First-principles data

Formula, Symmetry, Case, Theory, Remark, Result, observed
GeP3, R-3m, "(10-11) surface, 10.3 Å film", PBEsol, -, vacuum work function 4.49 eV, -
tetragonal YNi2B2C(100) surface, #139, 3.5-Å-thick slab, PBE, -, mean nearest-neighbour distance 1.809 Å; geometric slab thickness excluding atomic radii 1.934 Å; shortest interatomic distance d_min 1.472 Å, -
monoclinic Bi2Sb2Se3S3, #6, -, PBE+D3(BJ), doubtful: the gap is so narrow that the bands may be inverted, me* 0.27 m₀, -
orthorhombic ordered Sn0.5Si0.5(100) surface, #51, "hydrogen-terminated film, 4.2 Å thick", LDA, -, ionization potential 4.99 eV, -
rhombohedral Bi2Se3, R-3m, "sheet, 1 layer", HSE06, -, calculated minimum direct energy gap 1.806 eV, "Bi2Se3 (tetradymite-type layered, R-3m): optical gap = 0.52 eV (few layers, film, 6 layers, optical absorption)"
rhombohedral ZnSiSb2(11-20) surface, #160, 10.7-Å-thick slab, r2SCAN+SOC, doubtful: it includes the strain energy of another functional's geometry, surface energy γ 0.50 J/m², -
3R-MoS2, #160, "two-dimensional crystal, 2L", vdW-DF2, -, ionization potential 5.84 eV, "MoS2 (2H monolayer, P63/mmc): ionisation energy = 6.02 eV (monolayer, UPS)"
hcp Cu(0001) surface, -, 8.4-Å-thick slab, PBE, -, DOS within ~0.2 eV of EF 0.367 states/eV per atom, -
cubic SrTiO3, Pm-3m, "La substituting for Sr, 25% La", PBE, doubtful, total spin moment ms of the cell 0.266 μ_B; maximum spin magnetic moment on a single atom 0.045 μ_B, -
tetragonal WO3, #113, "neutral vacancy on the tungsten sublattice, 32-atom cell, W-rich growth conditions", PBE, -, formation energy E_f 12.39 eV, -
Mo2WSn6, C222, -, LDA, -, volume 18.7 Å³/atom, -
GaSe, P63/mmc, "(10-10) surface, 16.3 Å film", PBE, -, DOS within ~0.2 eV of EF 0.296 states/eV per atom, -